Simulation summary

- CuInCr$_{4}$S$_{8}$ (F$\bar{4}$3m, #216): vdW-DF-cx (remark: doubtful) density of states N(E) averaged over approximately E$_{F}$ ± 0.4 eV 0.101 states/eV per atom, spin polarization around the Fermi energy 42.81 %
- GePb2 (P-3m1): r2SCAN calculated electronic band gap 0.0 eV
- Pb$_{2}$SiC (Cm, #8): PBEsol atomic volume 23 Å³ per atom
- CaCeFe$_{2}$O$_{6}$ (R32, #155), at 4 GPa: PBEsol magnetic moment per atom 0.5 μ_B/atom
- Sr2HfSnO6 (P4/m): HSE06@PBE calculated electronic band gap 5.4 eV
- Co$_{4}$GeSi$_{3}$ (P2$_{1}$, #4), at 10 GPa: PBE cell length a 6.228 Å, lattice parameter b 4.417 Å, unit-cell parameter c 6.264 Å, density 7.567 g cm⁻³, mean nearest-neighbour distance 2.306 Å
- CaSrTi$_{2}$O$_{6}$ (P4mm, #99), (001) in-plane biaxial strain of +3%: PBE (remark: doubtful) hole effective mass (harmonic mean over directions) 1.289 m0
- Al$_{3}$GaTe$_{4}$ (I422, #97), at 3 GPa: PET-OMat-S (machine-learned potential) atomic volume 26 Å³ per atom
- Sr2ScNbO6 (P4/mmm): MACE-MPA-0 (machine-learned potential) G$_{H}$ 84.19 GPa, Hill Young's modulus E$_{H}$ 212.1 GPa, single-crystal elastic constant C11 305.9 GPa, single-crystal elastic constant C12 74.44 GPa, single-crystal elastic constant C13 74.51 GPa, single-crystal elastic constant C33 268.0 GPa
- t-HfO$_{2}$, (001) in-plane biaxial strain of -2%: GW (G0W0@PBE) calculated electronic band gap 6.3 eV [experimental value: unstrained HfO2 (phase not stated): band gap = 5.8 eV (approximate value)]
- PdNiSi$_{2}$ (P2$_{1}$/m, #11): PBEsol atomic volume 13 Å³ per atom
- TiTaO4 (I-4m2), +1% uniaxial strain along [100]: PBE unit-cell parameter c 9.874 Å, density 6.364 g cm⁻³, mean nearest-neighbour distance 1.997 Å, shortest O–X distance (X in the first shell) 1.984 Å, d$_{max}$ from O to its first coordination shell 2.116 Å, mean lateral strain ε$_{lat}$ -0.457 %
- WMoTe4 (P-6m2), +3% biaxial strain in the (0001) plane, other dimensions held: PBE0@PBE calculated electronic band gap 1.6 eV
- Al$_{4}$PAs$_{3}$ (Cm, #8), with the lattice vectors of Ga$_{4}$PAs$_{3}$: PBEsol (remark: without LO-TO splitting) highest Γ-point phonon frequency 411 cm^-1
- delta-Ni$_{2}$Si, [001] axis strained uniaxially by +1%: PET-OMAD-S (machine-learned potential) atomic volume 11 Å³ per atom [experimental value: unstrained Ni2Si (Pnma): volume = 10.92 Å³/atom (diffraction)]
- Nb$_{2}$Ru$_{3}$Ag (R$\bar{3}$m, #166): LDA atomic volume 15 Å³ per atom
- InBAl$_{2}$Sb$_{4}$ (Pm, #6): PET-OMat-S+D3(BJ) (machine-learned potential) lowest Γ-point phonon frequency excluding acoustic modes (imaginary reported as negative) 40.01 cm^-1
- Co$_{3}$Al$_{2}$GeO$_{8}$ (Imm2, #44), [100] axis strained uniaxially by -2.25%: PBEsol (remark: doubtful) density of states N(E) averaged over approximately E$_{F}$ ± 0.4 eV 0.422 states/eV per atom, spin polarization around the Fermi energy -0.17 %
- In$_{3}$GaSe$_{4}$ (P3m1, #156), (0001) in-plane biaxial strain of -3%: PBE+D3(BJ) cell length a 3.843 Å, unit-cell parameter c 16.89 Å, density 5.612 g cm⁻³, mean nearest-neighbour distance 2.591 Å, shortest In–X distance (X in the first shell) 2.620 Å, d$_{max}$ from In to its first coordination shell 2.782 Å
- ReMoO6 (P4/mmm), +1% biaxial strain in the (001) plane: r2SCAN atomic volume 14 Å³ per atom
- fcc LaH$_{3}$: r2SCAN atomic volume 11 Å³ per atom
- osbornite (TiN): PBE atomic volume 10 Å³ per atom [experimental value: volume = 9.49 Å³/atom (diffraction)]
- HfZrO$_{4}$ (Pc, #7): PET-OMAD-S (machine-learned potential) atomic volume 11 Å³ per atom
- HfTi$_{2}$Nb$_{2}$N$_{5}$ (R3m, #160), [0001] axis strained uniaxially by +1%: MACE-MPA-0 (machine-learned potential) E(ε) − E(0) 0.684 meV atom⁻¹, uniaxial stress (+ tensile, − compressive) 2.097 GPa
- Ba$_{2}$HfZrO$_{6}$ (P4/mmm, #123), with the lattice vectors of Sr$_{2}$HfZrO$_{6}$: HSE06@PBE calculated min. direct gap 5.425 eV
- ScAuSi (P$\bar{6}$m2, #187), (0001) in-plane biaxial strain of -0.5%: r2SCAN E(ε) − E(0) 0.915 meV atom⁻¹, average in-plane stress (tensile positive) -1.628 GPa
- BaSrHf2O6 (Fm-3m): PBEsol atomic volume 14 Å³ per atom
- TiAl (P-6m2), at 4 GPa: AM05 calculated electronic band gap 0.0 eV [experimental value: TiAl (P4/mmm) at ambient pressure: band gap = 0 eV (metallic, no gap)]
- Fe2PtNi (Pmmm): PBEsol formation enthalpy -0.1 eV atom⁻¹
- MoS$_{2}$, 2D slab, -0.8% in-plane uniaxial strain perpendicular to the shortest lattice vector: LDA lowest Γ-point phonon frequency excluding acoustic modes (imaginary reported as negative) 288.6 cm^-1
- Zr$_{3}$O (P6$_{3}$22, #182), [11$\bar{2}$0] axis strained uniaxially by -1%: MACE-MPA-0 (machine-learned potential) E(ε) − E(0) 0.862 meV atom⁻¹, uniaxial stress (+ tensile, − compressive) -1.484 GPa
- WMoS2Te2 (P-6m2): LDA (remark: doubtful: it includes the strain energy of another functional's geometry) formation enthalpy -0.6 eV atom⁻¹